First-principles data

- Sr₅Ag₂O₈ in #139: r2SCAN silver phonon band centre 198 cm^-1, strontium phonon band centre 137 cm^-1, oxygen phonon band centre 364 cm^-1
- MgZrTeO₆ in #163: r2SCAN magnesium phonon band centre 232 cm^-1, zirconium phonon band centre 210 cm^-1, tellurium phonon band centre 254 cm^-1, oxygen phonon band centre 463 cm^-1
- LiCdPO4 in Pna21: r2SCAN lithium phonon band centre 317 cm^-1, cadmium phonon band centre 129 cm^-1, phosphorus phonon band centre 633 cm^-1, oxygen phonon band centre 494 cm^-1
- cubic spinel Zn₂GeO₄ in #227: r2SCAN zinc phonon band centre 181 cm^-1, germanium phonon band centre 291 cm^-1, oxygen phonon band centre 456 cm^-1
- C₆H₆CuN₂O₄ in #15: r2SCAN+rVV10 copper phonon band centre 197 cm^-1, carbon phonon band centre 872 cm^-1, oxygen phonon band centre 463 cm^-1, nitrogen phonon band centre 746 cm^-1, hydrogen phonon band centre 1662 cm^-1
- YbCdSn in P-62m: r2SCAN phonon band center 91 cm^-1, Debye temperature from the mean phonon frequency 174 K, widest phononic band gap 0 cm^-1, zero-point vibrational energy 16.9 meV/atom, c_v at 298 K 0.182 J/g·K
- BiMg₂O₄ in #227: r2SCAN bismuth phonon band centre 126 cm^-1, magnesium phonon band centre 318 cm^-1, oxygen phonon band centre 382 cm^-1
- MnHfSb₂O₈ in #65: r2SCAN+U manganese phonon band centre 201 cm^-1, hafnium phonon band centre 158 cm^-1, antimony phonon band centre 236 cm^-1, oxygen phonon band centre 455 cm^-1
- Sr₃N₂ in #148: r2SCAN phonon band center 198 cm^-1, Debye temperature from the mean phonon frequency 380 K, widest phononic band gap 22 cm^-1, zero-point vibrational energy 36.8 meV/atom, c_v at 298 K 0.391 J/g·K
- La₂ZnO₄ in #62: r2SCAN lanthanum phonon band centre 137 cm^-1, zinc phonon band centre 182 cm^-1, oxygen phonon band centre 361 cm^-1
- Sr₂TeSe in #166: r2SCAN+rVV10 strontium phonon band centre 111 cm^-1, tellurium phonon band centre 95 cm^-1, selenium phonon band centre 116 cm^-1
- HfCoAs in #62: r2SCAN hafnium phonon band centre 129 cm^-1, cobalt phonon band centre 193 cm^-1, arsenic phonon band centre 220 cm^-1
- Ca₂Zr₃O₈ in #12: r2SCAN calcium phonon band centre 210 cm^-1, zirconium phonon band centre 226 cm^-1, oxygen phonon band centre 421 cm^-1
- K₂AgAuTe₂ in #187: r2SCAN+rVV10 phonon band center 94 cm^-1, Debye temperature from the mean phonon frequency 180 K, widest phononic band gap 0 cm^-1, zero-point vibrational energy 17.4 meV/atom, c_v at 298 K 0.230 J/g·K
- Rh₂O₃ in #60: r2SCAN rhodium phonon band centre 249 cm^-1, oxygen phonon band centre 526 cm^-1
- Ca2(PO4)Cl in Pbcm: r2SCAN calcium phonon band centre 206 cm^-1, phosphorus phonon band centre 645 cm^-1, oxygen phonon band centre 496 cm^-1, chlorine phonon band centre 165 cm^-1
- MgHgCd₂S₄ in #121: r2SCAN+rVV10 magnesium phonon band centre 261 cm^-1, mercury phonon band centre 57 cm^-1, cadmium phonon band centre 99 cm^-1, sulfur phonon band centre 247 cm^-1
- CrGeTe3 in R-3: r2SCAN+rVV10 phonon band center 142 cm^-1, Debye temperature from the mean phonon frequency 272 K, widest phononic band gap 52 cm^-1, zero-point vibrational energy 26.4 meV/atom, c_v at 298 K 0.234 J/g·K [experimental value: Debye temperature = 198 K (layered rhombohedral, single crystal, calorimetric, specific heat)]
- BaAgSeF in #129: r2SCAN silver phonon band centre 66 cm^-1, barium phonon band centre 97 cm^-1, selenium phonon band centre 122 cm^-1, fluorine phonon band centre 223 cm^-1
- Zn2(AsO4)(OH) in P-1: r2SCAN zinc phonon band centre 173 cm^-1, hydrogen phonon band centre 1695 cm^-1, arsenic phonon band centre 331 cm^-1, oxygen phonon band centre 462 cm^-1
- HfFeSi in Pnma: r2SCAN hafnium phonon band centre 131 cm^-1, iron phonon band centre 212 cm^-1, silicon phonon band centre 350 cm^-1
- Zr₂Se in #58: r2SCAN zirconium phonon band centre 161 cm^-1, selenium phonon band centre 176 cm^-1
- Lu₂CdSe₄ in #227: r2SCAN+rVV10 lutetium phonon band centre 100 cm^-1, cadmium phonon band centre 101 cm^-1, selenium phonon band centre 146 cm^-1
- FeSn₂(BO₃)₂ in #12: r2SCAN+U+rVV10 iron phonon band centre 199 cm^-1, tin phonon band centre 117 cm^-1, boron phonon band centre 880 cm^-1, oxygen phonon band centre 475 cm^-1